Simulation summary

| crystal | symmetry | case | method | remark | result | measured |
|---|---|---|---|---|---|---|
| tetragonal PrSbTe | No. 129 | - | PBEsol | - | bulk modulus 64 GPa | - |
| Ca3Au2Zn2P4 | P-3m1 | - | r²SCAN | - | volume 20.2 Å³/atom | - |
| MgSc2Te4 | C2/m | - | HSE06 | - | calculated band gap 1.30 eV | - |
| SnSi3Te4 | R3m | temperature: 300 | HSE06 | - | lattice thermal conductivity in its best direction at 300 K by the Boltzmann equation in HSE06 2.33 W/(m K); mean lattice thermal conductivity with one isotope of each element at 300 K by the Boltzmann equation in HSE06 2.21 W/(m K); share of the heat-carrying phonons' scattering that is by four-phonon collisions at 300 K by the Boltzmann equation in HSE06 8.7 %; free path beyond which half of the heat is carried at 300 K by the Boltzmann equation in HSE06 12.2 nm; lattice thermal conductivity along a at 300 K by the Boltzmann equation in HSE06 2.33 W/(m K); lattice thermal conductivity along b at 300 K by the Boltzmann equation in HSE06 2.33 W/(m K) | - |
| Heusler GaCu2Sc | - | - | r²SCAN | - | bulk modulus 119 GPa | - |
| Lu3Sb2Se | P-3m1 | (10-12) surface | r²SCAN | - | work function 3.26 eV | - |
| rhombohedral KScC2O6 | No. 148 | temperature: 300 | HSE06 | - | lattice thermal conductivity in its best direction at 300 K by the Boltzmann equation in HSE06 2.47 W/(m K); mean lattice thermal conductivity with one isotope of each element at 300 K by the Boltzmann equation in HSE06 1.91 W/(m K); share of the heat-carrying phonons' scattering that is by four-phonon collisions at 300 K by the Boltzmann equation in HSE06 33.5 %; free path beyond which half of the heat is carried at 300 K by the Boltzmann equation in HSE06 7.2 nm; lattice thermal conductivity along a at 300 K by the Boltzmann equation in HSE06 2.47 W/(m K); lattice thermal conductivity along b at 300 K by the Boltzmann equation in HSE06 2.47 W/(m K) | - |
| rhombohedral magnesium carbodiimide | No. 166 | - | r²SCAN, of the electrons alone, at long wavelengths | - | refractive index 1.795; birefringence 0.508 | - |
| trigonal SnGa5La3O14 | No. 150 | - | r²SCANh | - | calculated least direct gap 5.13 eV; calculated band gap with spin-orbit coupling 5.02 eV; density 6.04 g/cm³; energy above competing phases -4 meV/atom | band gap = 4.6 eV (UV-vis absorption edge), band gap = 4.6 eV (langasite family) |
| cubic ZnPd7 | No. 225 | - | r²SCAN | - | bulk modulus 179 GPa | - |
| NaAlSe2 | I4/mcm | - | r²SCAN | - | shear modulus 12 GPa; Young's modulus 32 GPa | - |
| orthorhombic GaNaK2As2 | No. 72 | - | r²SCANh, of the electrons alone, at long wavelengths | - | birefringence 0.411; refractive index 2.486 | - |
| monoclinic ordered CuBSe1.5S0.5 | No. 5 | - | an optimally tuned hybrid (PBE-based, with a spin-orbit correction) | - | calculated excess of the least direct gap over the band gap, by the optimally tuned hybrid 0.00 eV | - |
| Ra5Nb4O15 | P-3m1 | - | r²SCAN | - | volume 15.1 Å³/atom | - |
| triclinic ordered Hf0.75Zr0.25O2 | No. 1 | - | r²SCAN, of the electrons alone, at long wavelengths | - | birefringence 0.087; refractive index 2.149 | - |
| HfTi5N4 | C2/m | - | r²SCAN+DMFT at 600 K with no U on the anions | - | weight of the conductivity under 0.5 eV by DMFT, as a share of the bands' 97 %; daylight transmittance of a metal's 10 nm film by DMFT 28 %; solar absorptance of a flat surface by DMFT 42.4 %; absorption coefficient at 5000 nm by DMFT 30.1 per μm; reflectance at 5000 nm by DMFT 87 %; paramagnet's gap in DMFT's optics 0.0 eV | - |
| cadmium metagermanate ilmenite | No. 148 | - | r²SCAN | - | lattice thermal conductivity in r2SCAN with dispersion forces at 300 K in the best direction 9.58 W/(m K) | - |
| orthorhombic Ga3Pd4Sm2 | No. 64 | - | r²SCAN | 4f moments left out | net moment 0.00 μB/atom | - |
| orthorhombic InMg2CuSe4 | No. 31 | temperature: 300 | Boltzmann equation in r²SCAN | - | mean lattice thermal conductivity at 300 K by the Boltzmann equation in r2SCAN 5.18 W/(m K); lattice thermal conductivity in r2SCAN at 300 K in the worst direction 4.60 W/(m K); ratio of the lattice thermal conductivity in r2SCAN at 300 K in the best direction to that in the worst 1.2; mean width of the phonons, as a share of their frequency, in r2SCAN at 300 K 1.5 %; share of the lattice thermal conductivity that is tunnelling between modes at 300 K by the Boltzmann equation in r2SCAN 2.00 % | - |
| Ni | Fm-3m | - | r²SCAN | - | density 9.28 g/cm³; energy above competing phases -1 meV/atom; cohesive energy 4.63 eV/atom; states at Fermi level 1.17 per eV per atom | density = 8.9 g/cm³ (fcc, 298 K), cohesive energy = 102.8 kcal/mol (fcc, heat of sublimation) |
| tetragonal AlNaSi2N4 | No. 82 | - | r²SCAN with the gap of HSE06, with independent particles | - | film's extinction coefficient k at 193 nm 0.35; film's refractive index n at 193 nm 2.52 | - |
| orthorhombic barium copper tin selenide | No. 40 | - | r²SCAN+rVV10 | - | lattice thermal conductivity along a at 300 K by the Boltzmann equation in r2SCAN 1.34 W/(m K); lattice thermal conductivity along b at 300 K by the Boltzmann equation in r2SCAN 1.08 W/(m K); lattice thermal conductivity along c at 300 K by the Boltzmann equation in r2SCAN 1.54 W/(m K); free path beyond which half of the heat is carried at 300 K by the Boltzmann equation in r2SCAN 38.9 nm; mean lattice thermal conductivity with one isotope of each element at 300 K by the Boltzmann equation in r2SCAN 1.33 W/(m K); share of the heat-carrying phonons' scattering that is by four-phonon collisions at 300 K by the Boltzmann equation in r2SCAN 8.0 % | - |
| cubic Sc3LiO4 | No. 221 | - | r²SCAN | - | shear modulus 123 GPa; Young's modulus 303 GPa | - |
| PuAl3 | Pm-3m | - | r²SCAN | - | energy of formation -0.36 eV/atom | PuAl3 (phase not stated): formation enthalpy = -180.8 kJ/mol |
| BiCoTeO6 | P-31c | - | r²SCAN with the gap of HSE06, with independent particles | - | film's extinction coefficient k at 365 nm 0.05; film's refractive index n at 365 nm 2.56 | - |
| monoclinic Cd2K3SbO6 | No. 12 | - | r²SCAN | - | density 5.28 g/cm³; energy above competing phases -37 meV/atom; cohesive energy 3.64 eV/atom | - |
| rhombohedral sodium metathioborate | No. 167 | - | HSE06 | - | calculated least direct gap 3.49 eV | - |
| Hg4SeS3 | R3m | - | r²SCAN | - | density 7.55 g/cm³; energy above competing phases 29 meV/atom; cohesive energy 1.87 eV/atom; states at Fermi level 0.01 per eV per atom | - |
| rhombohedral ZnCaTeS | No. 160 | - | HSE06 | - | calculated least direct gap 2.58 eV; calculated band gap with spin-orbit coupling 2.29 eV | - |
| CuVO4 | Imma | - | r²SCAN+U+rVV10 | - | bulk modulus 106 GPa | - |
| tetragonal In4Zr3Li | No. 139 | - | r²SCAN+rVV10 | the magnetic order is undecided | net moment 0.07 μB/atom | - |
| rhombohedral BiAlO3 | R3c | (11-20) surface | r²SCAN+rVV10 | perhaps lowered by a distortion | surface energy 1.27 J/m2 | - |